Calculated properties

[B3LYP] LuAg16Al8B7S32 (I-4): volume = 20.2 Å³/atom
[r²SCAN+rVV10] SrPdGe3 (I4mm): volume = 20.4 Å³/atom
[HSE06+D3] wurtzite GaAs: volume = 22.1 Å³/atom [measured: GaAs (F-43m): volume = 22.59 Å³/atom (diffraction)]
[HSE06] NaMnSi2O6 pyroxene: volume = 10.7 Å³/atom [measured: volume = 10.60 Å³/atom (diffraction)]